{"compound": "TaZr2C2N", "space_group": "P3m1", "method": "DFT-LDA", "formation energy [eV per atom]": -1.20}
{"compound": "beta-Si3N4", "space_group": "P63/m", "system": "starting from the P63 structure", "method": "GGA-PBE", "remark": "doubtful: it includes the strain energy of another functional's geometry", "formation energy [eV per atom]": -1.09, "observed": "formation enthalpy -828 kJ/mol (powder, 298.15 K, fluorine combustion calorimetry)"}